| Crystal | Space group | Case | Functional | Average volume per atom [Å³ per atom] | experiment |
|---|---|---|---|---|---|
| Ni₆PtMn | P4/mmm, No. 123 | 2/2 superlattice | LDA | 10.8 | - |
| In₄TeS | Amm2, No. 38 | - | HSE06 | 28.6 | - |
| MoPdNi2Ge2 | P4mm | - | r2SCAN | 13.6 | - |
| cubic CaGeO₃ perovskite | Pm3̄m, No. 221 | - | SCAN | 10.4 | CaGeO3 (Pnma): volume = 10.32 Å³/atom (diffraction) |
| BaSrIn2Sn2H2 | Pc | 2 + 2 superlattice | HSE06 | 25.8 | - |
| InAgAuCu | P2₁/m, No. 11 | 2/2 superlattice | PBEsol | 16.5 | - |
| SnZnTe₂ | P3̄m1, No. 164 | 3/3 superlattice | PBEsol | 26.6 | - |
| BiIn₂Ni₂Co₂Sb | Pm, No. 6 | 1/1 superlattice | PET-OMat-S (machine-learned potential) | 17.8 | - |